Computed values

According to LAK, CHf2Si in R-3m, rhombohedral (at a pressure of 2 GPa) has an average DOS within approximately ±0.2 eV of the Fermi level of 0.322 states/eV per atom.
At the DFT-PBEsol level, ordered ZnSe0.5Te0.5 in Cm, monoclinic shows a cell length a of 7.159 angstrom, a cell length b of 4.133 angstrom, a lattice parameter c of 6.795 angstrom, a density ρ of 5.573 g/cm3 and an average nearest-neighbor distance of 2.489 angstrom.
According to MACE-MPA-0+D3(BJ) (machine-learned potential), bismuth oxyselenide in I4/mmm, tetragonal (+1.5% [001] uniaxial strain) (remark: without LO-TO splitting) has a maximum zone-center phonon frequency (no LO-TO splitting) of 433 1/cm.
According to DFT-r2SCAN, MoN3Ti2 in Immm, orthorhombic (at a pressure of 4 GPa) has a V/N of 9.6 Å³ per atom.
At the AM05 level, FeMnNi6 in P4/mmm, tetragonal shows an average DOS within approximately ±0.2 eV of the Fermi level of 0.820 states/eV per atom, a spin polarization around the Fermi energy of -33.58 % and a maximum local spin moment of 3.181 Bohr magnetons.
According to DFT-HSE06, a 2D form of Se8Sn2TiZr has a calculated minimum direct band gap of 1.158 eV.
At the DFT-PBEsol level, CrHf4NbN6 in P-3m1 (+2.4% uniaxial strain along [0001]) shows a V/N of 10.8 Å³ per atom.
According to DFT (LDA), a 2D form of O2PbSn (uniaxially strained by +1.5% along a shortest lattice vector) has a calculated minimum direct band gap of 2.687 eV.
At the RPBE level, GeO8Si2Sn in Pmmm, orthorhombic (under +1.5% shear between [100] and [001]) shows a calculated minimum direct band gap of 1.595 eV.
At the DFT (LDA) level, Mo6GaAs in Pm-3 (+2% biaxial strain in the (001) plane) (remark: doubtful) shows an average DOS within approximately ±0.2 eV of the Fermi level of 0.490 states/eV per atom.
At the DFT-PBEsol level, orthorhombic lanthanum tantalate (biaxial ε∥ = +1.2%, (001) plane) shows a cell length a of 3.992 angstrom, a cell length b of 14.84 angstrom, a lattice parameter c of 5.539 angstrom, a density ρ of 7.771 g/cm3, an average nearest-neighbor distance of 2.027 angstrom and a shortest Ta nearest-neighbour distance of 1.916 angstrom. In the lab, LaTaO4 (Cmc21) shows a = 3.948, b = 14.688, c = 5.679 Å (diffraction, on the paper's own axes).
According to MACE-MPA-0+D3(BJ) (machine-learned potential), GePt3Si2Ti3 in P-6, hexagonal (under +1.12% shear between [1-100] and [0001]) has an E_strain of 0.646 meV/atom and a τ of 1.261 GPa.
At the SCAN level, Ge2SSb2Te4 in Cm, monoclinic (remark: doubtful: it includes the strain energy of another functional's geometry) shows a formation energy per atom of -0.04 eV/atom.
According to DFT-HSE06, Ga4N3P in P-43m, cubic has a calculated VBM–CBM gap of 0.72 eV.
At the MACE-MPA-0 (machine-learned potential) level, gadolinium niobate in I41/amd, tetragonal shows a formation energy per atom of -3.18 eV/atom.
According to DFT-r2SCAN, NbO6PbSr2 in P4mm, tetragonal has a V/N of 15.3 Å³ per atom.
According to DFT-r2SCAN, Ba3O9TiZr2 in P4/mmm, tetragonal has a formation energy per atom of -3.57 eV/atom.
At the DFT-PBE level, In2GaAlSb4 in Fmm2 (-1.5% biaxial strain in the (001) plane) shows a cell length a of 8.966 angstrom, a cell length b of 17.93 angstrom, a lattice parameter c of 13.02 angstrom, a density ρ of 5.162 g/cm3, an average nearest-neighbor distance of 2.728 angstrom and a shortest Al nearest-neighbour distance of 2.688 angstrom.
According to PET-OMAD-S+D3(BJ) (machine-learned potential), AlO6Pb2Ta in P4/mmm, tetragonal (biaxial ε∥ = -0.5%, (001) plane) has an E_strain of 0.751 meV/atom and a mean in-plane normal stress in the tension-positive convention of -2.020 GPa.
At the PET-OMAD-S (machine-learned potential) level, HfWN2 in C2/m (remark: without LO-TO splitting) shows a maximum zone-center phonon frequency (no LO-TO splitting) of 603 1/cm.
At the GLLB-SC level, Ba2O6TiZr in Pmm2, orthorhombic (biaxial ε∥ = -2.25%, (001) plane) (remark: doubtful) shows a reciprocal of the direction-averaged inverse hole effective mass of 1.795 m_e.
According to TPSS, AsB2GaSb2 in Imm2, orthorhombic has a conduction-band effective mass of 0.29 m_e.
At the DFT-PBE level, ordered Ga0.5Al0.5N in Cm, monoclinic shows a reciprocal of the direction-averaged inverse hole effective mass of 0.583 m_e.
According to DFT-PBE, BaCaZr2O6 in Amm2 has a density ρ of 5.107 g/cm3, an average nearest-neighbor distance of 2.167 angstrom, a cell length a of 8.349 angstrom, a cell length b of 5.900 angstrom and a lattice parameter c of 6.018 angstrom.